Computed values

PBEsol gives rhombohedral InAl₃Sb₄ in R3m an atomic volume of 30.6 Å³ per atom.
PET-OMAD-S (machine-learned potential) predicts that tetragonal Zn₂TeSe in P4̄m2 has an atomic volume of 25.1 Å³ per atom.
r2SCAN+rVV10 predicts that hexagonal graphite (C) has an atomic volume of 8.7 Å³ per atom. In the lab, it shows a volume of 8.82 Å³/atom (diffraction).
TPSS predicts that trigonal Ga₂InN₃ in P3m1 has an atomic volume of 13.0 Å³ per atom.
PBEsol predicts that trigonal SnSi₇ in P3m1 has an atomic volume of 21.6 Å³ per atom.
PBE gives CrB-type CaSi in Cmcm an atomic volume of 23.7 Å³ per atom. When it is measured, the volume is 24.22 Å³/atom (diffraction).
revPBE gives NaYSe2 in R-3m an atomic volume of 26.9 Å³ per atom.
PBE gives B3 AlP (+1% uniaxial strain along [001]) an atomic volume of 21.0 Å³ per atom.
PET-OMat-S (machine-learned potential) predicts that TaRhRu2 in P4/mmm has an atomic volume of 14.8 Å³ per atom.
PET-OMat-S (machine-learned potential) predicts that zinc-blende ZnS (+1.6% biaxial strain in the (001) plane) has an atomic volume of 20.5 Å³ per atom. As measured, unstrained ZnS (F-43m) has a volume of 19.78 Å³/atom (diffraction).
PET-OMat-S (machine-learned potential) gives AgCd in Pm-3m an atomic volume of 19.5 Å³ per atom. Experiment gives it a volume of 18.46 Å³/atom (diffraction).
PBE gives tetragonal W₃Re in P4₂/mmc an atomic volume of 16.1 Å³ per atom.